DFT results

We ran MACE-MPA-0 (machine-learned potential) on Zn3MgSi4N8 in P1 and found that its B_0 is 185 GPa. We ran PET-OMat-S (machine-learned potential) on Ti4CN3 in P4/mmm and found that its B_0 is 264 GPa. We ran SevenNet-l3i5 (machine-learned potential) on NbVO4 in I4_1md and found that its B_0 is 200 GPa. When InCu2ScO4 in C2/m is calculated with LDA, the B_0 is 152 GPa. We ran EAM (force field) on Cu3Pt2Co3 in P-4m2 and found that its B_0 is 177 GPa. We ran SevenNet-l3i5 (machine-learned potential) on Hf2SnSiO8 in Pmmm and found that its B_0 is 224 GPa. When Mo2WTa3 in Amm2 is calculated with SevenNet-0 (machine-learned potential), the B_0 is 230 GPa. When cubic ZrN is calculated with r2SCAN, the B_0 is 264 GPa. Measurements on ZrN (Fm-3m) find a bulk modulus of 216 GPa (single crystal, from measured single-crystal elastic constants). We ran PBEsol on AuK2As in Cmcm and found that its B_0 is 23 GPa. When AlCuNi2 in Pmm2 is calculated with PET-OMat-S (machine-learned potential), the B_0 is 161 GPa. We ran PET-OMat-S (machine-learned potential) on FePdPb4 in I422 and found that its B_0 is 42 GPa. We ran MACE-MPA-0 (machine-learned potential) on AlN in F-43m and found that its B_0 is 206 GPa. In experiments on AlN (wurtzite, P63mc), the bulk modulus is 207.9 GPa. When AlCuRhNi in Pmm2 is calculated with MACE-MPA-0 (machine-learned potential), the B_0 is 163 GPa. We ran PET-OMat-S (machine-learned potential) on IrMn2Ge in F-43m and found that its B_0 is 215 GPa. When Nb2Ta2C3 in R3m is calculated with MACE-MPA-0 (machine-learned potential), the B_0 is 296 GPa. We ran PBE on Zn2HgMg2Te5 in R3m and found that its B_0 is 37 GPa. We ran PBE on HfZrTiSiO8 in I-4m2 and found that its B_0 is 200 GPa. We ran MACE-MPA-0 (machine-learned potential) on SnPb2Se2Te in I4/mmm and found that its B_0 is 40 GPa. When CuNaCl2 in P3m1 is calculated with PET-OMat-S+D3(BJ) (machine-learned potential), the B_0 is 34 GPa. When rosiaite (PbSb2O6) is calculated with MACE-MPA-0 (machine-learned potential), the B_0 is 88 GPa. When PdPt3S4 in Fmmm is calculated with r2SCAN, the B_0 is 135 GPa. When Pt2Ti2GeSi in R3m is calculated with MACE-MPA-0+D3(BJ) (machine-learned potential), the B_0 is 185 GPa. We ran PET-OMAD-S (machine-learned potential) on Mo2Ti2CN in I-4m2 and found that its B_0 is 186 GPa. We ran PBE on zinc-blende SiGe and found that its B_0 is 74 GPa. We ran PBE on Sc4O3Se2S in C2 and found that its B_0 is 104 GPa. When SnSiGe2 in P-4m2 is calculated with LDA, the B_0 is 69 GPa. We ran SevenNet-0 (machine-learned potential) on ZrHfS2O2 in Cmmm and found that its B_0 is 128 GPa. When Sr4H4Br3Cl in I4mm is calculated with PET-OMat-S (machine-learned potential), the B_0 is 30 GPa. When Ta3Ge2Si4 in C222 is calculated with PET-OMat-S (machine-learned potential), the B_0 is 170 GPa. We ran PBEsol on Cd4Te3S in P-43m and found that its B_0 is 46 GPa. We ran PBE on Cd2Zn3Se4Te in Imm2 and found that its B_0 is 49 GPa. When Si5Ge3 in P-43m is calculated with GFN1-xTB (tight binding), the B_0 is 79 GPa.